First-principles data

- ZrTa2C3 (I4/mmm, no. 139), under uniaxial strain of -2.4% in the [100] direction: DFT-PBEsol average volume per atom 11 Å³ per atom
- Mn3WO6 (R-3): Hartree-Fock (remark: not the ground state) computed band gap 11.4 eV
- AuSi (P63/mmc, no. 194): optB88-vdW formation energy 0.2 eV atom⁻¹
- D022 VPt3: PBEsol+DMFT maximum long-time d-shell magnetic moment in the paramagnetic phase 0.608 μ_B, maximum short-time (τ = 0) d-shell moment 1.953 μ_B, ratio of the quasiparticle effective mass to the band mass 1.370
- SnMn2F6 (P-31m): DFT-PBEsol formation energy -2.2 eV atom⁻¹
- NaSbSeTe (R3m): PET-OMAD-S (machine-learned potential) average volume per atom 28 Å³ per atom
- NpNi2 (R-3m, no. 166): PET-OMat-S (machine-learned potential) (remark: doubtful: it relaxed to a cell whose proportions differ from the given one's by over 8%) incompressibility 140 GPa
- Hf4B2GeZn (P-6m2, no. 187): HISS density of states within about 0.2 eV of the Fermi energy 0.357 states/eV per atom
- Ag7Tl (Fm-3m, no. 225): r2SCAN+rVV10 average volume per atom 18 Å³ per atom
- InSb4S7 (P-3m1, no. 164): r2SCAN+rVV10 computed band gap 0.0 eV
- Rb2TlAs (Amm2, no. 38): hybrid DFT (HSE06) computed band gap 0.7 eV
- Ag4CdHgSn2S4Se4 (P1, no. 1), P = 3 GPa: DFT (r2SCAN) average volume per atom 25 Å³ per atom
- orthorhombic-I zirconium dioxide, [010], [001] shear strain component = +4.5%: TPSSh computed minimum direct band gap 4.902 eV [observed: unstrained ZrO2 (monoclinic, P21/c): smallest direct gap = 5.3 eV (electron energy loss spectroscopy)]
- RhCo3N (Pm-3m, no. 221): r2SCAN+SOC net magnetization 1.3 μB/atom
- Mg2Al2Se3Te2 (P-3m1, no. 164): rev-vdW-DF2 (remark: without LO-TO splitting) highest Γ-point phonon frequency 450 1/cm
- TiTaFeRh (F-43m, no. 216): MACE-MPA-0 (machine-learned potential) Voigt–Reuss–Hill shear modulus 41.69 GPa, E_VRH 116.3 GPa, stiffness matrix element C11 218.7 GPa, stiffness matrix element C12 167.9 GPa, stiffness matrix element C44 58.13 GPa, Poisson's ratio (Hill) 0.395
- Al4BN4As (R3m), at 1 GPa: DFT (r2SCAN) average volume per atom 12 Å³ per atom
- VFe2 (I4/mmm, no. 139): DFT-PBEsol (remark: doubtful) density of states within about 0.2 eV of the Fermi energy 0.650 states/eV per atom, mean Fermi velocity ⟨vF⟩ 3.643 10⁵ m/s, spin polarization near the Fermi level 4.23 %, maximum local spin moment 2.013 μ_B
- C32H34N2O2S2 (P-1, no. 2), P = 1.5 GPa: HSE06+D3(BJ) (remark: doubtful: the cell isn't fully relaxed) effective mass of electrons 2.07 m_0
- Au3PSe4 (I-42m, no. 121): DFT-PBEsol minimum optical phonon frequency ω_min at the Γ point (imaginary modes negative) -25.20 1/cm
- Hf3Fe2Ni (I4/mmm), I4/mmm order with 56% unlike pairs: hybrid DFT (HSE06) (remark: doubtful: it includes the strain energy of another functional's geometry) formation energy 0.0 eV atom⁻¹
- PdAuSn (F-43m, no. 216): vdW-DF-C09 density of states within about 0.2 eV of the Fermi energy 0.470 states/eV per atom, mean Fermi velocity ⟨vF⟩ 9.243 10⁵ m/s
- NdCuSi (P4/nmm, no. 129): DFT (r2SCAN) formation energy -0.6 eV atom⁻¹
- 6H-silicon carbide: DFT (r2SCAN) stiffness matrix element C33 575.5 GPa, stiffness matrix element C44 174.6 GPa, Poisson's ratio (Hill) 0.157, empirical-model Hv 30.61 GPa, speed of sound (longitudinal, polycrystalline) 12.43 km/s, transverse sound velocity vt of the polycrystalline aggregate 7.932 km/s [observed: C33 = 560 GPa (6H), C44 = 169 GPa (6H, single crystal), Poisson's ratio = 0.16 (α (mainly 6H), ceramic, pressureless sintered with B, residual graphite, density 3.163 g/cm3, ultrasonic wave speeds), Vickers hardness = 25 GPa (6H, approximate value, substrate in annealed joint), longitudinal speed of sound = 13300 m/s (6H, 300 K, ultrasonic resonance); SiC (phase not stated): transverse speed of sound = 7.27 km/s (approximate)]
- CsCd4Bi3 (P4/mmm, no. 123): DFT (r2SCAN) average volume per atom 34 Å³ per atom
- Mg5HgS4Te2 (P3m1, no. 156): DFT-PBEsol Debye temperature from elastic constants 218.6 K
- cubic aluminium fluoride: DFT-PBEsol average volume per atom 12 Å³ per atom [observed: AlF3 (R-3c): volume = 10.92 Å³/atom (diffraction)]
- K2CdGeTe4 (I-42m, no. 121): DFT (r2SCAN) hole effective mass mh* harmonically averaged over directions 0.668 m_0
- Rb4ZrTiSb4 (I222, no. 23): DFT (r2SCAN) Debye temperature from elastic constants 124.7 K
- rhenium hexafluoride (R-3, no. 148): DFT (r2SCAN) net magnetization 0.1 μB/atom
- Fe2Pd3Ni3 (Pmmm, no. 47), -2% isotropic strain within the (001) plane: vdW-DF net magnetization 1.1 μB/atom
- KCu4S3 (P4/mmm, no. 123), +1% isotropic strain within the (001) plane: DFT (r2SCAN) computed band gap 0.0 eV [observed: unstrained KCu4S3 (P4/mmm): band gap = 0 eV (metallic, no gap)]